DFT results

Compound, Symmetry, System, Functional, Result, experiment
Rh7Ru, Fm-3m, -, r²SCAN, net spin moment 0.0 Bohr magnetons per atom, -
Mg3O6Te, R-3, -, Boltzmann equation in r2SCAN, "fractional contribution of intermode tunnelling to κph at T = 300 K from the phonon Boltzmann equation in r2SCAN 7.20 %; κL,max/κL,min at 300 K (r2SCAN, BTE) 1.00; lattice thermal conductivity along the least conductive direction at 300 K (r2SCAN) 8.40 W/m·K; mean ratio of phonon line width to phonon frequency at 300 K (DFT-BTE, r2SCAN) 1.64 %; direction-averaged lattice contribution to the thermal conductivity at 300 K from Boltzmann transport theory at the r2SCAN level 8.40 W/m·K", -
BiGeTe3, R3m, -, "Eliashberg theory (on r2SCAN's linear response, with PBEsol's spin-orbit correction)", "electronic heat capacity coefficient calculated with r2SCAN, after any correction for spin-orbit interaction 12.93 mJ/(mol K²); anisotropic Migdal–Eliashberg critical temperature Tc (r²SCAN, SOC-corrected where applicable) 2.5 K; EPC constant λ 0.80; isotropic Migdal–Eliashberg critical temperature 2.4 K; superconducting gap variation across the Fermi surface (r2SCAN, SOC-corrected where applicable) 36 %; r2SCAN London penetration depth λL in the clean limit, including any SOC correction 83 nm", -
Bi24O41V2, P222, -, r²SCAN, E_form -1.4 eV/atom, -
alpha-PdSn2, -, -, r2SCAN+rVV10, calculated bandgap 0.0 eV, "band gap 0 eV (a metal, no gap)"
hexagonal ZnIn2S4, P-3m1, -, HSE06+D3, V/N 22 Å3/atom, volume 22.63 Å³/atom (diffraction)
TlPbCuAs2S5, P-1, no spin, r2SCANh, V/N 24 Å3/atom, -
AsInNi5, P4/mmm, -, "r2SCAN, from the optical spectrum", intraband plasma frequency 2.82 eV, -
Mo3O8Sr2, P63mc, -, Boltzmann equation in r2SCAN+U, "wave-like tunneling fraction of the lattice thermal conductivity at 300 K from the Boltzmann transport equation with r2SCAN+U 10.94 %; lattice thermal conductivity anisotropy κ_max/κ_min at 300 K (r2SCAN+U, BTE) 1.38; κ_lat along the lowest-conductivity axis (T = 300 K, BTE, r²SCAN+U) 3.02 W/m·K; mean phonon Γ/ω at 300 K (r2SCAN+U BTE) 1.94 %; mean phonon thermal conductivity κph at 300 K calculated using r2SCAN with a Hubbard U correction 3.40 W/m·K", -
spinel GeNi2O4, -, -, r2SCAN+U, "absolute ratio of negative- to positive-Grüneisen mode contributions to thermal expansion at 300 K, calculated with r²SCAN+U 0.00 %; fully quasiharmonic direction-averaged coefficient of linear thermal expansion at 300 K (r²SCAN+U) 6.1 10⁻⁶/K", -
Zn3(PO4)2, C2/c, -, the Bethe-Salpeter equation for an X-ray absorption spectrum (on r2SCAN's bands), BSE-calculated cross-section σ at the first peak of the phosphorus K-edge NEXAFS spectrum 0.73 Mb, -
AlW5, Cmmm, -, revTPSS, mass per unit volume 16.93 g/cm³; electronic density of states at the Fermi level N(EF) 0.46 per eV per atom, -